Computed values

Within PBEsol, rhombohedral InGa₂AlSb₄ [R3m] (remark: without LO-TO splitting) is found to have a top zone-centre optical mode of 315 1/cm.
Within PET-OMat-S (machine-learned potential), tetragonal TaNbRu₂ [P4/mmm] ((001)-plane biaxial strain: -3.6%, cell clamped out of plane) (remark: without LO-TO splitting) is found to have a top zone-centre optical mode of 215 1/cm.
trigonal GaBNAs [P3m1] (constrained to the GaBNP lattice) was studied in PBEsol (remark: without LO-TO splitting), where its top zone-centre optical mode equals 957 1/cm.
trigonal SnZnO₂ [P3m1] was studied in revPBE (remark: without LO-TO splitting), where its top zone-centre optical mode equals 466 1/cm.
tetragonal In₂Al₅N₇ [I4̄m2] was studied in PET-OMat-S (machine-learned potential) (remark: without LO-TO splitting), where its top zone-centre optical mode equals 766 1/cm.
Within PBEsol, cubic Na₆CdCl₈ [Fm3̄m] (remark: without LO-TO splitting) is found to have a top zone-centre optical mode of 217 1/cm.
orthorhombic CsCdF₂I [Pmmm] was studied in PET-MAD-S 1.6 (machine-learned potential) (remark: without LO-TO splitting), where its top zone-centre optical mode equals 340 1/cm.
Within PBEsol, orthorhombic Ta₂SiGe [Pmm2] (+1.5% [010] uniaxial strain) (remark: without LO-TO splitting) is found to have a top zone-centre optical mode of 362 1/cm.
Experimentally, NbAs (I41md) has a highest zone-centre phonon of 268 cm⁻¹ (at room temperature, by Raman spectroscopy, on a single crystal). tetragonal NbAs [I4₁md] was studied in LAK (remark: without LO-TO splitting), where its top zone-centre optical mode equals 261 1/cm.
WO3 [Pm-3m] (-0.8% biaxial strain in the (110) plane) was studied in PBE+rVV10L (remark: without LO-TO splitting), where its top zone-centre optical mode equals 601 1/cm.
Within MACE-MPA-0 (machine-learned potential), trigonal NbTa₂C₂Si [P3̄m1] (remark: without LO-TO splitting) is found to have a top zone-centre optical mode of 501 1/cm.
Within PBEsol, Pt3NiGeSi3 [Pm] (remark: without LO-TO splitting) is found to have a top zone-centre optical mode of 391 1/cm.
orthorhombic InAl₂P₃ [Pmm2] (-2.4% biaxial strain parallel to (010)) was studied in PBE (remark: without LO-TO splitting), where its top zone-centre optical mode equals 446 1/cm.
Within PET-OMat-S (machine-learned potential), tetragonal HfRuPdSi₂ [I4̄m2] (remark: without LO-TO splitting) is found to have a top zone-centre optical mode of 548 1/cm.
rhombohedral Al₅PAs₃Sb [R3m] was studied in GFN1-xTB (tight binding) (remark: without LO-TO splitting), where its top zone-centre optical mode equals 409 1/cm.
Within SevenNet-l3i5 (machine-learned potential), rhombohedral Li₄Zn₂PbSn [R3̄m] (remark: without LO-TO splitting) is found to have a top zone-centre optical mode of 293 1/cm.
Within PBE, tetragonal LiPbP [P4₂/mmc] (remark: without LO-TO splitting) is found to have a top zone-centre optical mode of 587 1/cm.
Within PET-OMAD-S (machine-learned potential), hexagonal Ta₂CP [P6₃/mmc] (remark: without LO-TO splitting) is found to have a top zone-centre optical mode of 638 1/cm.
rhombohedral MoW₃S₈ [R3m] ((0001)-plane biaxial strain: -2.25%, cell clamped out of plane) was studied in PBE+D3(BJ) (remark: without LO-TO splitting), where its top zone-centre optical mode equals 454 1/cm.